Simulation summary

PbYAsI₂ (P6̄m2) was studied in rVV10, where its lattice constant a equals 4.645 Å, its lattice constant c equals 11.95 Å, its density equals 4.645 g/cm³ and its mean distance to the nearest neighbour equals 3.095 Å.
ZrP₂S₆ (Fdd2) ((100) biaxial strain, ε = +1.2%) was studied in PET-MAD-S 1.6 (machine-learned potential), where its energy relative to the unstrained cell equals 0.910 meV/atom and its mean in-plane stress, positive in tension equals 0.435 GPa.
Within rev-vdW-DF2, Re₃WSe₂Te₆ (P3m1) is found to have a formation energy of 0.1 eV/atom.
TaNbN2 (C2) (-0.5% biaxial strain in the (010) plane) was studied in DFT (PBE), where its longest distance from Ta to its first shell of neighbours equals 2.171 Å and its strain normal to the (010) plane equals 0.348 %.
Within rev-vdW-DF2, GeSb₂S₄ (R3m) ((0001) biaxial strain, ε = +1.5%) is found to have a volume of 23 Å³/atom.
Within DFT (PBEsol), a nanosheet of Ga₂SSeTe is found to have a density of states within about 0.2 eV of the Fermi level of 0.251 states/eV per atom.
Within DFT (PBE), Mo2Ru3 (P-3m1) (at 5 GPa) is found to have a density of states within about 0.2 eV of the Fermi level of 0.970 states/eV per atom.
SnF₂ (tin fluoride) (P4₁2₁2) (-0.8% axial strain in the [100] direction) was studied in DFT (PBE), where its lowest optical phonon at the zone centre (negative if imaginary) equals 31.20 cm⁻¹.
TiGeSi (P2) (at 8 gigapascals) was studied in DFT (r2SCAN), where its lattice constant a equals 4.808 Å, its lattice constant b equals 8.246 Å, its lattice constant c equals 4.901 Å, its density equals 5.825 g/cm³ and its mean distance to the nearest neighbour equals 2.540 Å.
Within r2SCAN+rVV10, Ba₂CaTi₃O₉ (barium calcium titanium oxide) (P3̄m1) is found to have a volume of 12 Å³/atom.
Within DFT-LDA, Ge₂CO₆ (C222) (same cell size and shape as Si₂CO₆) is found to have a calculated band gap of 4.0 eV.
Ga₄Te₂SeS (P3m1) was studied in PBE+D4, where its calculated smallest direct gap equals 0.480 eV.
ScCu₂InO₄ (scandium copper indium oxide) (C2/m) ((001) biaxial strain, ε = -2%) was studied in GLLB-SC (remark: doubtful), where its hole mass (harmonic mean over directions) equals 2.834 m_e.
ScGaAlN₃ (scandium gallium aluminum nitride) (Cmcm) was studied in mBJ, where its calculated band gap equals 2.8 eV.
ScGaAl₂N₄ (scandium gallium aluminum nitride) (P3m1) ((0001) biaxial strain, ε = -0.75%) was studied in DFT (PBEsol), where its lattice constant a equals 3.190 Å, its lattice constant c equals 10.43 Å, its density equals 4.059 g/cm³, its mean distance to the nearest neighbour equals 1.922 Å, its shortest distance from Ga to its first shell of neighbours equals 1.947 Å and its longest distance from Ga to its first shell of neighbours equals 1.967 Å.
Within PET-OMAD-S (machine-learned potential), Cd2HgSTe2 (Imm2) (-0.8% uniaxial strain along [001]) is found to have a volume of 31 Å³/atom.
FeB-type ThSi was studied in r2SCAN+SOC, where its formation energy equals -0.7 eV/atom. When it is measured, the formation enthalpy is -126 kJ/mol (298 K).
Al₃In intermetallic (I4/mmm) ((001) biaxial strain, ε = +2%) was studied in DFT-LDA, where its calculated band gap equals 0.0 eV.
Within DFT (PBE), ScGaN2 (R-3m) (on the lattice of ScInN2) (remark: without LO-TO splitting) is found to have a highest zone-center phonon of 510 cm-1.
Within rev-vdW-DF2, anatase TiO₂ (I4₁/amd) (-2.25% axial strain in the [001] direction) (remark: without LO-TO splitting) is found to have a highest zone-center phonon of 629 cm-1. In experiments on unstrained TiO2 (anatase, I41/amd), the highest zone-centre phonon is 639 cm⁻¹ (powder, Raman).
Within DFT (PBEsol), cubic perovskite TiBaO₃ (at 3 gigapascals) (remark: doubtful) is found to have a hole mass (harmonic mean over directions) of 1.088 m_e.
AlGa₃N₃As (P3m1) was studied in DFT-LDA, where its volume equals 13 Å³/atom.
WMo3N4 (P-3m1) (-0.75% uniaxial strain along [0001]) was studied in DFT (PBE), where its density of states within about 0.2 eV of the Fermi level equals 0.371 states/eV per atom.
Within DFT-LDA, rock-salt AgF is found to have a volume of 14 Å³/atom. Measurements on it find a volume of 14.89 Å³/atom (diffraction).
Within CHGNet 0.3.0 (machine-learned potential), A-type Y2O3 (P-3m1) (-2% biaxial strain in the (10-10) plane) (remark: without LO-TO splitting) is found to have a highest zone-center phonon of 504 cm-1. In experiments on unstrained Y2O3 (Ia-3), the highest zone-centre phonon is 592 cm⁻¹ (powder, Raman).
Within MACE-MPA-0 (machine-learned potential), Pb2HfTiO6 (P4mm) is found to have a lowest optical phonon at the zone centre (negative if imaginary) of 18.32 cm⁻¹.
SnCsI₂Br perovskite (P4/mmm) (+0.75% axial strain in the [100] direction) was studied in DFT (PBEsol) (remark: without LO-TO splitting), where its highest zone-center phonon equals 50 cm-1.
CsCNS (Pnma) was studied in DFT (PBEsol), where its lattice constant a equals 7.931 Å, its lattice constant b equals 6.231 Å, its lattice constant c equals 8.249 Å, its density equals 3.112 g/cm³, its mean distance to the nearest neighbour equals 1.784 Å and its shortest distance from Cs to its first shell of neighbours equals 3.120 Å. Measurements on it find a = 7.978, b = 6.332, c = 8.332 Å (diffraction, on the paper's own axes) and a density of 2.98 g/cm³ (orthorhombic).
Pd2AgBi (Fm-3m) was studied in DFT (PBE), where its bulk modulus equals 106 GPa.
Hf₃TiN₄ (hafnium titanium nitride) (Pm3̄m) was studied in PET-OMat-S (machine-learned potential), where its longitudinal speed of sound in a polycrystal equals 6.192 km/s, its transverse speed of sound in a polycrystal equals 3.495 km/s and its elastic Debye temperature equals 516.9 K.
SnTeO₄ (Cmmm) (at 10 gigapascals) was studied in DFT (PBE), where its calculated smallest direct gap equals 1.924 eV.
Within DFT (r2SCAN), FeCoPd₂ intermetallic (F4̄3m) (same cell size and shape as FeCoNi₂) is found to have a density of states within about 0.2 eV of the Fermi level of 0.665 states/eV per atom, a mean Fermi velocity of 3.749 10⁵ m/s, a spin polarisation near the Fermi level of -61.25 % and a largest spin moment on one atom of 2.985 μB.